Computed values

## Pt (space group Fm-3m), +2.4% isotropic strain within the (001) plane
DFT-PBEsol results
electron-phonon resistivity at 300 K: 9.4 μΩ·cm
experimental value: unstrained Pt (Fm-3m): resistivity 9.81 μΩ cm (bulk)

## 2H-SiC, -2.25% isotropic strain within the (10-10) plane
DFT-PBEsol results
lowest ω_opt(Γ) (< 0 if imaginary): 248.4 cm^-1
lattice thermal conductivity at 300 K, averaged over x, y and z: 648.8 W/m-K
κ_lat ⊥ c at 300 K: 669.7 W/m-K
κph ∥ c at 300 K: 607.1 W/m-K
directionally averaged lattice thermal conductivity at 300 K without isotope scattering: 746.9 W/m-K
experimental value: unstrained SiC (4H, P63mc): thermal conductivity 345 W/(m K) (single crystal, along c, 300 K, semi-insulating); unstrained SiC (6H, P63mc): thermal conductivity 4.9 W/(cm K), or 490 W/(m K) (298 K); unstrained SiC (hexagonal α, P63mc): thermal conductivity 490 W/(m K) (single crystal, in the basal plane, 298 K)

## CaMg₂Sb₂ (space group P-3m1), -1.5% isotropic strain within the (0001) plane
PET-OMat-S (machine-learned potential) results
energy relative to the unstrained structure: 3.786 meV atom⁻¹
mean biaxial stress (tension positive): -1.428 GPa

## A15 Nb₃Sn
DFT-r2SCAN results
density: 8.841 g cm⁻³
nearest-neighbor distance averaged over all atoms: 2.731 angstrom
a-axis lattice constant: 5.305 angstrom
Sn-site bond length averaged over the 12 nearest neighbours: 2.966 angstrom
experimental value: density 8.91 g/cm³ (x-ray lattice parameters), a = 5.29 Å (A15, annealed at 1200 C)

## ordered Mg₂Sn₀.₂₅Si₀.₇₅ (space group Pm-3m)
DFT-PBEsol results
bulk elastic modulus: 53 GPa

## body-centered cubic V, external pressure of 6 GPa
DFT-PBEsol results
volume: 12.6 Å³/atom
experimental value: V (Im-3m) at ambient pressure: volume 13.94 Å³/atom (diffraction)

## TiAgGa₂ (space group P3m1)
DFT-r2SCAN results
volume: 17.0 Å³/atom

## Cd2SSe (space group P-4m2)
DFT-PBEsol results
average electron effective mass: 0.07 m_0

## ordered In₀.₅Ga₀.₅N (space group P3m1)
DFT-r2SCAN results
volume: 13.6 Å³/atom

## ordered Zr₀.₂₅Ti₀.₇₅NiSn (space group P-43m)
DFT-PBE results
Hill-averaged shear modulus GH: 69.64 GPa
E_VRH: 176.1 GPa
ω_max(Γ) of the simulation cell: 251.7 cm^-1
Voigt-Reuss-Hill Poisson ratio ν_VRH: 0.265
longitudinal sound speed in the polycrystalline material: 5.470 km s⁻¹
polycrystalline transverse sound velocity: 3.095 km s⁻¹
experimental value: Zr0.25Ti0.75NiSn (alloy, half-Heusler, F-43m): shear modulus 70.2 GPa (isotropic polycrystal, printed as c44, RUS), Young's modulus 178.2 GPa (polycrystal, RUS), Poisson's ratio 0.268 (polycrystal, hot-pressed)

## Heusler TiPd2Al (space group Fm-3m)
PET-OMAD-S (machine-learned potential) results
remark: without LO-TO splitting
highest optical phonon frequency at Γ: 269 cm^-1

## YGa₂ (space group P6/mmm), -0.75% isotropic strain within the (11-20) plane
optB86b-vdW results
average electron speed at the Fermi level: 6.339 10⁵ m/s

## B2 RhAl
DFT (LDA) results
remark: without LO-TO splitting
highest optical phonon frequency at Γ: 287 cm^-1

## NaTlO2 (space group R-3m)
MS2 results
mh* (harmonic average over directions): 1.108 m_0

## Sc3InN4 (space group I4/mmm)
DFT-PBEsol results
volume: 11.6 Å³/atom

## Mg₂TiSiO₆ (space group R3)
HSEsol results
remark: doubtful: it includes the strain energy of another functional's geometry
energy relative to the composition-weighted average of MgTiO₃ and MgSiO₃ in their R-3 forms: 30.43 meV atom⁻¹

## orthorhombic FeS₂
GLLB-SC results
calculated Eg: 1.75 eV

## TaMo (space group Pm-3m), in the WMo lattice
DFT-PBEsol results
electron-phonon resistivity at 300 K: 3.4 μΩ·cm

## LiCoSe₂ (space group R-3m)
DFT-PBEsol results
bulk elastic modulus: 63 GPa

## rock salt NaCl (space group Fm-3m)
DFT-PBEsol results
density: 2.200 g cm⁻³
nearest-neighbor distance averaged over all atoms: 2.804 angstrom
a-axis lattice constant: 5.608 angstrom
Cl-site bond length averaged over the 6 nearest neighbours: 2.804 angstrom
experimental value: density 2.163 g/cm³ (rocksalt, single crystal), a = 5.63 Å (NaCl type, 298 K)

## TiWN (space group P3m1)
RPBE results
D(E) averaged from about 0.2 eV below to about 0.2 eV above EF: 0.437 states/eV per atom
average electron speed at the Fermi level: 5.141 10⁵ m/s

## ordered Ti₀.₅Zr₀.₅N (space group P-6m2), in the HfZrN₂ lattice
DFT-PBEsol results
ρab (phonon-limited, 300 K): 40.74 μΩ·cm
c-axis electron-phonon resistivity at 300 K: 15.72 μΩ·cm
dimensionless electron–phonon coupling λel-ph: 0.411
electron MFP at 300 K: 6.203 nm

## RuTe₂ (space group Pa-3)
MS2 results
remark: doubtful: the gap is so narrow that the bands may be crossed or inverted
calculated Eg: 0.14 eV
experimental value: band gap 0.39 eV (single crystal, optical absorption)

## antiperovskite Ca₃NSb
GW (G₀W₀@PBE) results
calculated Eg: 1.15 eV